DFT results

LDA predicts that a two-dimensional crystal of ordered Sn0.5Ge0.5S (-0.75% uniaxial strain in its plane, at right angles to a shortest lattice vector) has an ionization potential (IP) of 5.10 eV.

PBE gives zinc-blende InP (F-43m) (-4.5% biaxial strain in the (001) plane) (remark: without LO-TO splitting) a highest Γ-point phonon frequency of 308 cm-1. Measurements on InP (F-43m) find a highest zone-centre phonon of 304 cm⁻¹ (at room temperature, by Raman scattering, on a single crystal).

rev-vdW-DF2 gives Ge4SSe2Te (Pm) (+1.5% uniaxial strain along [100], other dimensions held) a calculated minimum direct energy gap of 0.717 eV.

PBE gives In4BP3As2 (R3m) a volume per atom of 25.0 Å3/atom.